- In4Al2As3Sb3 [P3m1], in the unit cell of In4Ga2As3Sb3: PET-MAD-S 1.6 (machine-learned potential) (remark: without LO-TO splitting) top zone-centre optical mode 358 cm⁻¹
- AuCuF6 [R-3], +4.5% [0001]/[11-20] shear strain: GGA-PBEsol (remark: without LO-TO splitting) top zone-centre optical mode 559 cm⁻¹
- Ga3AlP2Sb2 [P3m1], -2% [11-20] uniaxial strain: PET-OMat-S (machine-learned potential) (remark: without LO-TO splitting) top zone-centre optical mode 400 cm⁻¹
- TaCo [Pm-3m]: MACE-MPA-0 (machine-learned potential) (remark: not the ground state; without LO-TO splitting) top zone-centre optical mode 129 cm⁻¹
- MgPtPd2 [P4/mmm], -2% biaxial strain in the (001) plane: HSE12s (remark: without LO-TO splitting) top zone-centre optical mode 260 cm⁻¹
- MoCo2 [Cmcm], at 5 GPa: GGA-PBEsol (remark: without LO-TO splitting) top zone-centre optical mode 305 cm⁻¹
- SrMgAgSn2 [I-4m2], -1.5% [001] uniaxial strain: HSE03 (remark: without LO-TO splitting) top zone-centre optical mode 235 cm⁻¹
- Rb2K3AgO2Te [Pmm2], +1% biaxial strain in the (100) plane: GGA-PBEsol (remark: without LO-TO splitting) top zone-centre optical mode 527 cm⁻¹
- δ′-niobium nitride, -0.8% [0001] uniaxial strain: HSE12 (remark: without LO-TO splitting) top zone-centre optical mode 716 cm⁻¹
- SnGe5Se5Te [P3m1]: HSE (remark: without LO-TO splitting) top zone-centre optical mode 207 cm⁻¹
- hexagonal magnesium boron nitride, +1.5% biaxial strain parallel to (0001): rVV10 (remark: without LO-TO splitting) top zone-centre optical mode 1777 cm⁻¹
- CaCl2-type germanium dioxide [Pnnm], pressurized to 4.5 GPa: LDA (remark: without LO-TO splitting) top zone-centre optical mode 860 cm⁻¹; vs observed: GeO2 (rutile-type, P42/mnm) at ambient pressure: highest zone-centre phonon = 873 cm⁻¹ (300 K, micro-Raman spectroscopy)
- Mg2Co3Ga [R-3m]: SevenNet-l3i5 (machine-learned potential) (remark: without LO-TO splitting) top zone-centre optical mode 316 cm⁻¹
- Re3N [P-6m2]: PET-MAD-S 1.6 (machine-learned potential) (remark: without LO-TO splitting) top zone-centre optical mode 539 cm⁻¹
- PTe [I4/mmm]: LDA (remark: without LO-TO splitting) top zone-centre optical mode 368 cm⁻¹
- In5Ga2As3Bi4 [R3m]: r²SCAN (remark: without LO-TO splitting) top zone-centre optical mode 232 cm⁻¹